At the PBEsol level, ScAuO2 in R-3m shows a softest optical mode frequency at q = 0 (negative if unstable) of 110.2 cm⁻¹, an average electronic part of the relative permittivity of 7.627 and an orientationally averaged refractive index in the long-wavelength limit of 2.762. According to mBEEF, KCsAl2Si2 in P4mm has a mean density of states in a window of roughly ±0.2 eV centred on E_F of 0.117 states/eV per atom. According to B3PW91, ordered Mo0.5W0.5O3 in P4/n (remark: doubtful: it includes the strain energy of another functional's geometry) has an alloy formation enthalpy from the P4/ncc parent compounds WO3 and MoO3 of 6.878 meV per atom. At the r2SCAN level, Nb3Cu2 in I4/mmm (remark: doubtful) shows a c-axis Drude plasma frequency of 4.396 eV. According to r²SCAN+D4, cubic diindium trioxide (biaxial ε_∥ = +1.2%, (001) plane) has an average electronic part of the relative permittivity of 4.365 and an orientationally averaged refractive index in the long-wavelength limit of 2.089. In the lab, unstrained In2O3 (Ia-3) shows an electronic permittivity of 4.5 and a refractive index of 1.95 (at 1250 nm). At the r2SCAN level, BaAl2Se4 in I4/m (in the unit cell of BaFe2Se4) shows a softest optical mode frequency at q = 0 (negative if unstable) of 15.48 cm⁻¹. At the PBEsol level, MgCd3SeTe3 in Pmm2 (under uniaxial strain of +2% in the [010] direction) (remark: without LO-TO splitting) shows a highest phonon wavenumber at q = 0 (without LO–TO splitting) of 257 cm⁻¹. According to BEEF-vdW, cubic Mn2RuSn in F-43m (biaxial ε_∥ = -0.5%, (111) plane) has a mean density of states in a window of roughly ±0.2 eV centred on E_F of 1.020 states/eV per atom, an average Fermi velocity of 2.049 10⁵ m/s, a spin polarisation in the vicinity of the Fermi level of -51.77 % and a largest local magnetic moment (spin contribution) of 3.463 μB. According to PBEsol, BeScAlSe4 in I-4 has an electron band mass of 0.88 m_e. At the WC level, 2H-Si0.5Ge0.5 (biaxial ε_∥ = +1.2%, (0001) plane) shows a theoretical bandgap energy of 0.19 eV. Experiment gives Si0.5Ge0.5 (alloy, amorphous) an optical gap of 1.45 eV (film, hydrogenated a-Si,Ge:H, about 50 at.% Ge, glow discharge, Tauc plot). According to r²SCAN+D3(BJ), Th3Te3H3IBr2 in Cm has a density ρ of 6.935 g cm⁻³, a ⟨d_NN⟩ of 2.738 Å, a lattice constant a of 7.150 Å, a b-axis length of 12.38 Å, a cell parameter along the c axis of 7.771 Å and a conventional-cell β of 107.7 degrees. At the TASK level, MgAl2GeN4 in I-42m (biaxially strained by +3% in the (100) plane, cell otherwise fixed) shows a theoretical minimum direct energy gap of 4.263 eV. At the optB86b-vdW level, Ru in R-3m shows a volume of 13.6 Å^3/atom. In the lab, Ru (P63/mmc) shows a volume of 13.57 Å³/atom (diffraction). According to PBEsol, Li2O in Pnma (-0.5% uniaxial strain along [010]) has a static dielectric constant κ of 13.9. Experiment gives unstrained Li2O (Fm-3m) a static permittivity of 8.8 (polycrystal, 298 K). According to r2SCAN, Be3Zn3S5Se in P3m1 (biaxial ε_∥ = +2%, (0001) plane) has a softest optical mode frequency at q = 0 (negative if unstable) of 47.75 cm⁻¹, an average electronic part of the relative permittivity of 5.281, an orientationally averaged refractive index in the long-wavelength limit of 2.298 and a birefringence Δn (n_e − n_o) of 0.004. At the MS-B86bl level, CaZn3Te4 in P-4m2 shows a volume of 32.5 Å^3/atom.